{"compound": "SrIr2P2", "space_group": "P3221, No. 154", "method": "r²SCAN+rVV10", "computed bandgap energy [eV]": 0.40}
{"compound": "La2CdO2", "space_group": "I4/mmm, No. 139", "method": "vdW-DF3-opt1", "atomic volume [A^3/atom]": 22.2}
{"compound": "silver hexafluoroantimonate (AgSbF6)", "space_group": "R-3, No. 148", "system": "3 GPa", "method": "HSE06", "computed bandgap energy [eV]": 3.96}
{"compound": "L12 TaRh3", "space_group": "Pm-3m", "system": "-2.4% uniaxial strain along [001]", "experiment": "unstrained TaRh3 (Pm-3m): volume = 14.38 Å³/atom (diffraction)", "method": "PBEsol", "atomic volume [A^3/atom]": 14.1}
{"compound": "TiPtSi", "space_group": "F-43m", "system": "+3% biaxial strain in the (110) plane, other dimensions held", "method": "r2SCAN", "average nearest-neighbor distance [angstrom]": 2.576, "minimum first-shell distance around Ti [angstrom]": 2.581, "maximum distance from Ti to its first-shell neighbors [angstrom]": 2.605}
{"compound": "Pt3Ge2", "space_group": "Cmcm, No. 63", "experiment": "Pt3Ge2 (Pnma): volume = 15.83 Å³/atom (diffraction)", "method": "PBEsol", "atomic volume [A^3/atom]": 16.0}
{"compound": "Pb3GeO8", "space_group": "R-3", "method": "MVS", "remark": "doubtful: the gap is so narrow that the bands may be inverted", "hole effective mass (harmonic mean over directions) [m_0]": 1.861}
{"compound": "AgSnSb", "space_group": "F-43m", "method": "vdW-DF2", "atomic volume [A^3/atom]": 30.4}
{"compound": "SrPd4O8", "space_group": "R-3m, No. 166", "method": "PBEsol", "N(E) within ~0.4 eV of EF [states/eV per atom]": 0.798}
{"compound": "InGaSe2I2", "space_group": "Cm, No. 8", "system": "+1.5% (010) biaxial strain, out-of-plane dimension fixed", "method": "r²SCAN+D3(BJ)", "remark": "without LO-TO splitting", "ω_max(Γ) [cm-1]": 262}
{"compound": "pyrite-type silica", "method": "r2SCAN", "lowest optical phonon frequency at Γ (imaginary shown as negative) [cm-1]": 344.8}
{"compound": "Ca2HfZrSb2P2", "space_group": "P2/m", "method": "PBEsol", "atomic volume [A^3/atom]": 23.8}
{"compound": "BeZn3S2Se2", "space_group": "Pm, No. 6", "method": "MGGAC", "hole effective mass (harmonic mean over directions) [m_0]": 0.484}
{"compound": "LaSc2Br3At6", "space_group": "Cm", "method": "HSE06+D3(BJ)", "lowest optical phonon frequency at Γ (imaginary shown as negative) [cm-1]": 26.19}
{"compound": "Fe2Co3Si", "space_group": "P-3m1", "method": "HSE06", "atomic volume [A^3/atom]": 11.3}
{"compound": "SrWO4", "space_group": "Cmc21", "method": "PET-OMAD-S (machine-learned potential)", "ΔE relative to I41/a [meV atom⁻¹]": 63.18}
{"compound": "hcp Ag", "space_group": "P63/mmc", "system": "-2% biaxial strain in the (11-20) plane", "method": "PET-OMat-S (machine-learned potential)", "remark": "without LO-TO splitting", "ω_max(Γ) [cm-1]": 170}
{"compound": "TiGaSi", "space_group": "Cmcm, No. 63", "system": "6 GPa", "method": "PBEsol", "remark": "without LO-TO splitting", "ω_max(Γ) [cm-1]": 423}
{"compound": "BaBi2S2O4", "space_group": "C2, No. 5", "method": "r²SCAN+D3(BJ)", "remark": "doubtful: it includes the strain energy of another functional's geometry", "formation enthalpy [eV per atom]": -1.21}
{"compound": "Ga4AsBi3", "space_group": "I-42m, No. 121", "method": "LDA", "remark": "doubtful: it includes the strain energy of another functional's geometry", "formation enthalpy [eV per atom]": -0.03}
{"compound": "Ir3In", "space_group": "Pm-3m, No. 221", "method": "HSE06", "atomic volume [A^3/atom]": 15.3}
{"compound": "CdHgSe2", "space_group": "I-42d, No. 122", "method": "HSEsol", "computed bandgap energy [eV]": 0.51}
{"compound": "Na2ZnSiS2Se2", "space_group": "Fmm2, No. 42", "method": "HSE06", "computed bandgap energy [eV]": 2.14}
{"compound": "CsInS2", "space_group": "R-3m, No. 166", "method": "LDA", "bulk elastic modulus [GPa]": 53}
{"compound": "SrMg2F6", "space_group": "P-31m, No. 162", "method": "PBEsol", "remark": "without LO-TO splitting", "ω_max(Γ) [cm-1]": 464}
{"compound": "YZrCu2Al2", "space_group": "P-6m2, No. 187", "method": "PET-MAD-S 1.6 (machine-learned potential)", "bulk elastic modulus [GPa]": 86}
{"compound": "MgWRh2", "space_group": "P4/mmm, No. 123", "system": "+3% (100) biaxial strain", "method": "PBEsol", "atomic volume [A^3/atom]": 15.3}
{"compound": "Nb3C2As", "space_group": "P63/mmc, No. 194", "method": "PET-OMat-S (machine-learned potential)", "lowest optical phonon frequency at Γ (imaginary shown as negative) [cm-1]": 74.39}
{"compound": "PtGeSe", "space_group": "Pca21, No. 29", "experiment": "density = 10.57 g/cm³ (X-ray density), a = 6.015, b = 6.072, c = 5.992 Å (diffraction, on the paper's own axes)", "method": "r2SCAN", "theoretical density [g/cm³]": 10.33, "average nearest-neighbor distance [angstrom]": 2.468, "a-axis lattice constant [angstrom]": 6.053, "cell length b [angstrom]": 6.111, "c-axis lattice parameter [angstrom]": 6.025, "⟨d⟩ from the Ge site to its 4 NNs [angstrom]": 2.471}
{"compound": "Se2S", "space_group": "C2, No. 5", "system": "+1% (010) biaxial strain", "method": "r²SCAN+D3(BJ)", "remark": "doubtful: it relaxed to a cell whose proportions differ from the given one's by over 8%", "lowest optical phonon frequency at Γ (imaginary shown as negative) [cm-1]": 108.8}
{"compound": "1T-palladium diselenide", "experiment": "PdSe2 (orthorhombic puckered pentagonal layered, Pbca): highest zone-centre phonon = 271.5 cm⁻¹ (300 K, Raman)", "method": "optPBE-vdW", "remark": "without LO-TO splitting", "ω_max(Γ) [cm-1]": 213}
{"compound": "KSePS", "space_group": "Cc", "system": "on the lattice of KSeAsS", "method": "HSE06", "computed bandgap energy [eV]": 2.45}